First-principles data

crystal	symmetry	case	method	plasma energy of the free electrons [eV]	experiment
Zn₂Pt₂Ca	#139	-	r2SCAN, from the optical spectrum	5.51	-
Zr5Ga3	P63/mcm	-	r2SCAN, from the optical spectrum	2.22	-
ZnPt₅Mg₄Ge₅	#82	-	r2SCAN, from the optical spectrum	6.24	-
NbSe₂	#12	-	r2SCAN, from the optical spectrum	2.49	NbSe2 (P63/mmc): plasma energy 2.71 eV (in the basal plane, conductivity sum rule to 8)
AlCaSi	#194	-	r2SCAN, from the optical spectrum	4.30	-
Cd₃Sc₃CN	#156	wavelength: 633, thickness: 10	PBEsol, from the optical spectrum	4.07	-
Sc2Sn7	I-4m2	-	r2SCAN, from the optical spectrum	4.71	-
BiAcTe	#139	wavelength: 555, thickness: 200	PBEsol, from the optical spectrum	4.63	-
Pt₃Ge₂	#63	-	r2SCAN, from the optical spectrum	5.30	-
SnCuPd₂	#139	-	r2SCAN, from the optical spectrum	7.78	-
In₇Nb₂C	#166	wavelength: 633, thickness: 10	PBEsol, from the optical spectrum	5.26	-
1T-TiLiS₂	#164	-	r2SCAN+rVV10, from the optical spectrum	2.55	-
ZrF₃	#193	-	r2SCAN, from the optical spectrum	3.52	-
Sn₂Pb₃Cs	#164	-	r2SCAN+rVV10, from the optical spectrum	5.08	-
MgCu2-type Pt₂Y	-	-	r2SCAN, from the optical spectrum	3.73	-
Mg2Ag2In	R3m	wavelength: 300, thickness: 10	PBEsol, from the optical spectrum	6.41	-